[r2SCAN] LaPdCuGa (R3m), (11-20) surface, 4.3 Å film: surface energy per unit area = 1.15 J/m^2
[PBEsol] tetragonal indium monophosphide (InP) (P42/mnm, no. 136), (001) slab, 14.6 Å thick: surface energy per unit area = 0.66 J/m^2 [lab value: InP (F-43m): surface energy = 0.86 J/m² ((110) face, fracture surface energy)]
[r2SCAN] hexagonal CaZnIn intermetallic (P-62m, no. 189), (10-10) slab, 6.3 Å thick: ⟨dNN⟩ = 2.880 Å, z_max − z_min of the slab's atomic positions = 5.457 Å, minimum distance between any two atoms = 2.721 Å
[PBEsol] tetragonal potassium manganese telluride KMnTe2 (I-4m2, no. 119), (100) slab, 8.5 Å thick: magnetic moment per atom = 1.00 μB per atom
[r²SCAN-L] Ni2CuSn (P4/mmm), neutral Cu-on-Sn antisite, 32-atom cell, from the pure elements (remark: doubtful: it includes the strain energy of another functional's geometry): E_form = 0.21 eV
[MS2] rhombohedral scandium indium selenide ScInSe2 (R-3m, no. 166), (11-20) slab, 7.7 Å thick (remark: doubtful: it includes the strain energy of another functional's geometry): surface energy per unit area = 0.57 J/m^2
[PET-OMAD-S (machine-learned potential)] Ta4Cr3 (Cmmm), V substituting for Ta (15-fold site), 1 in 16: ΔE_sub = 0.49 eV
[PET-OMAD-S (machine-learned potential)] monoclinic Cd4ZnS3Se2 (Cm, no. 8): Hill-averaged shear modulus GH = 18.62 GPa, VRH-averaged elastic modulus E = 50.49 GPa, Voigt-Reuss-Hill Poisson ratio ν_VRH = 0.355, polycrystalline longitudinal sound velocity = 4.012 km/s, aggregate shear-wave velocity VS = 1.900 km/s, Debye temperature (elastic) = 218.4 K
[SevenNet-0 (machine-learned potential)] tetragonal magnesium manganese silicide MgMnSi (P4/nmm, no. 129), point defect V_Mg^{0}, 24-site supercell, all Δμ = 0 relative to the elemental phases: E_form = 1.27 eV
[HSE06] scheelite-type CaMoO4 (I41/a), Fe substituting for Ca, 1 in 4: calculated max. energy gap near EF = 3.311 eV, calculated energy gap between occupied and unoccupied states = 3.311 eV, total magnetization of the cell = 4 μB, largest on-site spin moment = 3.736 μB [lab value: undoped CaMoO4 (I41/a): band gap = 4.76 eV (single crystal, optical absorption edge)]
[PBEsol] rhombohedral MgNi2Cu3 intermetallic (R-3m, no. 166), (0001) slab, 12.5 Å thick (remark: doubtful): density of electronic states g(E) within roughly 0.2 eV on either side of the Fermi level = 0.732 states/eV per atom
[HSE06] Cs2SeCl6 (Fm-3m), (110) surface, 10.9 Å film: calculated direct gap Eg,dir = 3.600 eV
[BLYP] Si3Ge5 (Cm): mixing energy relative to Si and Ge in the P63/mmc structure = 31.84 meV/atom
[PBEsol] tetragonal Rb2CuAuCl2Br4 (I4/mmm, no. 139), (100) slab, 3.7 Å thick (remark: doubtful): work function Φ = 5.13 eV
[PET-OMat-S (machine-learned potential)] Nb5Ru (P4/mmm): formation energy per atom = -0.12 eV/atom
[r2SCAN] monoclinic RhZn2Ga intermetallic (P21/m, no. 11), (010) slab, 6.2 Å thick: surface energy per unit area = 1.29 J/m^2
[GW (G₀W₀@r²SCAN)] ullmannite-type IrSbSe (P213, no. 198): calculated max. energy gap near EF = 1.521 eV, calculated energy gap between occupied and unoccupied states = 1.521 eV
[HSE06] orthorhombic lanthanum tungsten nitride La2WN4 (Fddd, no. 70), (001) slab, 13.1 Å thick: ⟨dNN⟩ = 2.022 Å, z_max − z_min of the slab's atomic positions = 11.48 Å, minimum distance between any two atoms = 1.854 Å
[HSE06] Ge (P43212), Br substituting for Ge (site 1 of 2), 1 in 48: calculated max. energy gap near EF = 0.257 eV, calculated energy gap between occupied and unoccupied states = 0.000 eV
[PBEsol] MoPt9In2 (P4/mmm), Zn substituting for Pt (site 3 of 4), 1 in 18: ΔE_sub = 0.02 eV
[HSE06] orthorhombic scandium gallium nitride ScGa2N3 (Cmc21, no. 36), (110) slab, 9.7 Å thick: VBM depth below vacuum = 5.43 eV
[HSE06] honeycomb lithium iridate, (010) slab, 12.6 Å thick: calculated bandgap = 1.18 eV [lab value: bulk Li2IrO3 (C2/m): band gap = 0.34 eV (optical conductivity onset)]
[HSE06] ZnSiO3 (Ibam), Sn substituting for Si, 12.5% Sn: calculated max. energy gap near EF = 4.771 eV, calculated energy gap between occupied and unoccupied states = 4.771 eV
[r2SCAN] triclinic Pd5Au4Ag2 intermetallic (P-1, no. 2): volume per atom = 16.2 Å³ per atom
[HSEsol] tetragonal Sc4AsS3 (I4/mmm, no. 139): density of electronic states g(E) within roughly 0.4 eV on either side of the Fermi level = 0.393 states/eV per atom
[optB86b-vdW] tetragonal Sc2CoAl8 intermetallic (P4/mmm, no. 123), point defect Ti_Sc, 1 of 8 replaced (remark: doubtful: it includes the strain energy of another functional's geometry): ΔE_sub = 0.43 eV
[r²SCAN+D3(BJ)+SOC] orthorhombic Ti16Cu2Ag9 intermetallic (Fmm2, no. 42), mid pair: density of electronic states g(E) within roughly 0.4 eV on either side of the Fermi level = 0.746 states/eV per atom, E_int of the pair (< 0 for attraction) = -0.134 eV
[PET-OMat-S (machine-learned potential)] Ti4Nb3WCu4 (I4mm): K0 = 144 GPa
[r2SCAN] AgInS2 (Pmn21), Te substituting for S (next to 1 Ag and 3 In), 1 in 16: a-axis lattice constant = 4.172 Å, lattice constant b = 8.384 Å, cell parameter along the c axis = 5.796 Å, average distance from the impurity site to the 4 nearest atoms = 2.914 Å, relative variation of the volume per atom = 1.517 %
[PBEsol] Ga2Al3BAs6 (Pm), neutral Al vacancy (site 2 of 3), 24-atom cell: calculated max. energy gap near EF = 0.227 eV, calculated energy gap between occupied and unoccupied states = 0.000 eV
[r2SCAN] tetragonal Hf2IrAl8 intermetallic (P4/mmm, no. 123): volume per atom = 16.8 Å³ per atom
[r2SCAN] monoclinic magnesium cobalt oxide MgCo3O6 (C2/m, no. 12), point defect Ni_Co (site 1 of 2), 1 of 9 replaced: ΔE_sub = 0.49 eV